TiV₃O₈ (titanium vanadium oxide) (space group P2/m, #10) by DFT-HSE06 -> maximum spin magnetic moment on a single atom 0.872 μB
Al₂InGa₃Sb₆ (aluminum indium gallium antimonide) (space group C2, #5) by DFT-PBEsol -> E_form 0.02 eV/atom
ordered In₀.₅Ga₀.₅P (11-20) (space group P3m1, #156), film thickness 8.1 Å by HSE06@PBE -> calculated band-gap energy 2.32 eV [measured: In0.5Ga0.5P (phase not stated): band gap = 1.83 eV (p-type layer in tandem cell)]
ordered NbAs₀.₅P₀.₅ (010) (space group Pc, #7), film thickness 9.6 Å by PET-OMAD-S (machine-learned potential) -> surface energy σ 1.99 J/m^2
ordered W₀.₅Mo₀.₅Se₂ (space group Pmma, #51) by DFT-PBEsol (remark: doubtful: it includes the strain energy of another functional's geometry) -> E_form -0.66 eV/atom
Ti5Si3 (space group P63/mcm), neutral Si-on-Ti antisite (8-fold site), 32-atom cell, Si-rich by PET-OMat-S (machine-learned potential) -> defect formation energy 0.36 eV
ordered In₀.₅Ga₀.₅S (space group P-6m2, #187), Br replacing S (next to 3 In), with 6.25% bromine by DFT-HSE06 (remark: doubtful) -> calculated width of the largest electronic gap close to EF 0.717 eV, net μ_spin per cell 0.500 μB, maximum spin magnetic moment on a single atom 0.062 μB
ordered Ga₁.₅Al₀.₅O₃ (space group R3, #146), neutral Ga vacancy defect (site 3 of 3), 40 atoms per supercell, pure elements as reference by DFT-r2SCAN -> defect formation energy 9.66 eV
InTe (indium telluride) (space group I4/mcm, #140), neutral In vacancy defect (10-fold site), 32-atom supercell, In-rich conditions by DFT-PBEsol -> defect formation energy 0.31 eV
ordered AlP₀.₅Sb₀.₅ (space group P3m1, #156) by MACE-MPA-0 (machine-learned potential) -> average volume per atom 24.9 Å³/atom
CdHg₂Se₃ (cadmium mercury selenide) (space group P3m1, #156), (11-20) face, film thickness 6.5 Å by DFT-HSE06 -> calculated direct band gap 1.715 eV
TiNiGe₂ (titanium nickel germanide) (space group Pmn2₁, #31), (100) face, film thickness 5.8 Å by DFT-PBEsol -> average DOS within approximately ±0.2 eV of the Fermi level 0.801 states/eV per atom
güggenite (Cu₂MgO₃), (010) face, film thickness 9.5 Å by revPBE+D3(BJ) -> calculated band-gap energy 0.00 eV [measured: bulk Cu2MgO3 (Pmmn): band gap = 1.0 eV]
ordered Mg₀.₆Zn₀.₄O (001) (space group Immm, #71), film thickness 15.0 Å by DFT-r2SCAN -> ionization potential (IP) 4.43 eV
NiCoGe₂Si₂ (space group R3m, #160), Al replacing Co, 1 of 4 replaced by DFT-PBEsol -> average DOS within approximately ±0.4 eV of the Fermi level 0.344 states/eV per atom
VWMoSi₆ (vanadium tungsten molybdenum silicide) (space group Fmm2, #42) by DFT-PBE (remark: doubtful: the average over energy may be far from the value at the Fermi level itself, and can even change the other way) -> average DOS within approximately ±0.4 eV of the Fermi level 0.292 states/eV per atom